Computed values

alpha-cristobalite SiO2 (space group P41212), (001) surface, 8.8 Å film
functional: rev-vdW-DF2
electron affinity (EA): 4.29 eV
observed: SiO2 (amorphous): electron affinity = 0.9 eV (298 K)

GaNbO₄ (gallium orthoniobate) (space group I4̄m2, tetragonal)
functional: DFT (PBEsol)
a: 3.812 Å
c-axis lattice parameter: 10.04 Å
volumetric mass density: 5.159 g/cm³
⟨dNN⟩: 1.963 Å
average distance between Nb and its 6 nearest neighbours: 1.972 Å

MgBe2As2 (space group P-3m1), (11-20) surface, 3.8 Å film
functional: HSE06@PBE
electron affinity (EA): 3.20 eV

Al₃NO₃ (space group R3̄m, rhombohedral), V_N (q = 0) center, 56-atom supercell
functional: DFT (PBEsol)
total magnetization of the cell: 1 Bohr magnetons
largest on-site spin moment: 0.153 Bohr magnetons

hexagonal close-packed zinc metal (0001), d_slab = 7.0 Å
functional: MACE-MPA-0 (machine-learned potential)
surface energy per unit area: 0.34 J/m²
observed: surface energy = 0.575 J/m² (hcp, single crystal, (0001) face, cleavage)

cubic perovskite barium zirconium oxide
functional: DFT (PBE)
cell volume per atom: 15.2 Å³/atom
observed: volume = 14.73 Å³/atom (diffraction)

Ba₂PbTiO₆ (space group Fm3̄m, cubic), V_O (q = 0) center, relative to the pure elements, supercell of 30 atoms
functional: vdW-DF-cx
formation energy: 2.45 eV

ringwoodite (dimagnesium silicate), V_O (q = 0) center, relative to the pure elements, supercell of 56 atoms
functional: DFT (PBE)
formation energy: 6.17 eV

BP (boron monophosphide) (space group P6₃/mmc, hexagonal), two-dimensional crystal, 2 layers thick
functional: DFT (PBEsol)
calculated minimum direct band gap: 0.385 eV
observed: BP (F-43m): smallest direct gap = 4.25 eV (film, photo- and electroreflectance)

NaI (sodium iodide) (space group Fm3̄m, cubic), V_I (q = 0) center, 32-atom supercell, Na-rich conditions
functional: DFT (PBEsol)
formation energy: 0.80 eV

Y₂Pd₂Pb (space group P4/mbm, tetragonal)
functional: PET-OMat-S (machine-learned potential)
cell volume per atom: 22.9 Å³/atom
observed: volume = 21.95 Å³/atom (diffraction)

ordered W₀.₅Mo₀.₅Se₁.₅Te₀.₅ (space group P2/m, monoclinic), two-dimensional crystal, 2 layers thick
functional: GLLB-SC
calculated minimum direct band gap: 1.760 eV

ordered W₀.₅Mo₀.₅SSe (space group Cm, monoclinic), two-dimensional crystal, 3 layers thick
functional: r2SCAN+D3(BJ)
⟨dNN⟩: 2.443 Å
height difference Δz between the highest and lowest atoms: 16.15 Å
average interlayer spacing: 6.397 Å

ordered AlP₀.₇₅Sb₀.₁₂₅As₀.₁₂₅ (space group R3m, rhombohedral)
functional: DFT (PBEsol)
ΔEf: -0.44 eV atom⁻¹

RhTe2 (space group Pa-3), neutral Te vacancy, 24-atom cell
functional: DFT (r2SCAN)
density of states within about 0.4 eV of the Fermi energy: 0.586 states/eV per atom

Zn3SeTe2 (space group P3m1), (11-20) surface, 6.4 Å film
functional: DFT (r2SCAN)
surface energy per unit area: 0.34 J/m²

ordered SnS₁.₅Se₀.₅ (space group P3m1, trigonal), P_Se center (site 2 of 2), 25% P doping
functional: r2SCAN+D3(BJ)
a: 3.680 Å
c-axis lattice parameter: 24.17 Å
average nearest-neighbor distance at the 3-coordinate dopant site: 2.696 Å
volumetric strain based on volume per atom: -0.727 %

ordered Sn₀.₅Ge₀.₅O₂ (001) (space group I4₁/a, tetragonal), d_slab = 5.4 Å
functional: DFT (PBE)
remark: doubtful: it includes the strain energy of another functional's geometry
surface energy per unit area: 0.48 J/m²

Sb2Te3 (space group Pnma), sheet, 1 layer
functional: r2SCAN+D3(BJ)
remark: doubtful: it includes the strain energy of another functional's geometry
ΔEf: -0.01 eV atom⁻¹

Cd₃SSe₂ (space group P3̄m1, trigonal), P_S center, substituted fraction x = 1/4
functional: DFT (PBEsol)
a: 3.925 Å
c-axis lattice parameter: 9.655 Å
average nearest-neighbor distance at the 6-coordinate dopant site: 2.692 Å
volumetric strain based on volume per atom: -0.104 %

SrPd3O4 (space group Pm-3n), neutral Sr vacancy, 32-atom cell, from the pure elements
functional: vdW-DF-cx
remark: doubtful: it includes the strain energy of another functional's geometry
formation energy: 7.94 eV

TaW (010) (space group Cmmm, orthorhombic), d_slab = 13.9 Å
functional: vdW-DF-cx
remark: doubtful: it includes the strain energy of another functional's geometry
surface energy per unit area: 3.32 J/m²

Cu₆GaSn (space group P6̄m2, hexagonal), Ga_Cu (q = 0) center (site 1 of 2), relative to the pure elements, supercell of 24 atoms
functional: DFT (r2SCAN)
remark: doubtful
formation energy: 0.18 eV

NbVO5 (space group Cc), Cl substituting for O (site 5 of 5), 1 in 20
functional: DFT (PBE)
total magnetization of the cell: 1 Bohr magnetons
largest on-site spin moment: 0.817 Bohr magnetons